Simulation summary

SnSi<sub>2</sub>Ge<sub>3</sub> (Imm2, no. 44), uniaxial [010] strain of -3%
functional: SevenNet-l3i5 (machine-learned potential)
remark: without LO-TO splitting
highest zone-center phonon frequency: 354 cm⁻¹

CdSe (Fm-3m), started as Pnma
functional: PBE+D3(BJ)
formation energy: -0.50 eV per atom
measured: CdSe (α (hexagonal), P63mc): formation enthalpy = -136 kJ/mol (298 K)

WS<sub>2</sub>, 2D form
functional: DFT-HSE06
remark: doubtful: the step to a band edge, which was taken from another method's bands, may not hold here
ionization potential: 6.13 eV

cubic BaTiO<sub>3</sub>, uniaxial [111] strain of -1%
functional: DFT-PBE
mean electron effective mass: 0.59 electron masses
measured: BaTiO3 (P4mm): electron mass = 6.5 m_e (n-type)

MoCoSi (P-62m), -1.5% uniaxial strain along [11-20]
functional: DFT-PBE
density of states within about 0.2 eV of the Fermi level: 1.149 states/eV per atom
energy relative to the unstrained cell: 2.608 meV/atom
uniaxial stress, positive in tension: -4.145 GPa

Mo<sub>2</sub>P<sub>3</sub>F<sub>3</sub> (Cmmm, no. 65)
functional: PET-MAD-S 1.6 (machine-learned potential)
shear modulus (Hill average): 43.36 GPa
Young's modulus (Hill average): 113.6 GPa
Poisson's ratio (Hill average): 0.310
longitudinal speed of sound in a polycrystal: 6.713 km/s
transverse speed of sound in a polycrystal: 3.524 km/s
elastic Debye temperature: 430.0 K

K3Ta2NbO9 (P4/mmm), +6.75% shear strain between [100] and [001]
functional: DFT-r2SCAN
remark: doubtful
hole mass (harmonic mean over directions): 1.461 m_e

Ga5P3As2 (R3m), -2.25% biaxial strain in the (0001) plane, other dimensions held
functional: vdW-DF2
energy relative to the unstrained cell: 11.40 meV/atom
mean in-plane stress, positive in tension: -3.567 GPa

Pt<sub>4</sub>GeSi (P-6m2, no. 187)
functional: DFT-PBE
volume: 15.6 Å³ per atom

SrSnSe<sub>2</sub>Te, 2D form
functional: DFT-r2SCAN
density of states within about 0.2 eV of the Fermi level: 1.010 states/eV per atom

cubic LaAlO<sub>3</sub> (Pm-3m, no. 221), uniaxial [110] strain of -1%
functional: DFT-PBEsol
volume: 10.7 Å³ per atom
measured: unstrained LaAlO3 (Pm-3m): volume = 11.11 Å³/atom (diffraction)

InGaAlP<sub>3</sub> (P3m1, no. 156), ε<sub>biax</sub> = +2.25% in the (11-20) plane
functional: HSE06@PBE
calculated band gap: 1.72 eV

CdZn2Te3 (P3m1), -1% uniaxial strain along [1-100]
functional: HSE06@PBE
calculated band gap: 1.44 eV

cubic Cs<sub>3</sub>Sb, uniaxial [110] strain of -3%
functional: DFT-r2SCAN
energy relative to the unstrained cell: 1.568 meV/atom
uniaxial stress, positive in tension: -0.325 GPa

GaAlB2N4 (Amm2), +1% uniaxial strain along [100]
functional: GW (G0W0@PBE)
calculated smallest direct gap: 4.541 eV

CrN (I4/mmm, no. 139)
functional: DFT-PBEsol
remark: doubtful
density of states within about 0.4 eV of the Fermi level: 0.631 states/eV per atom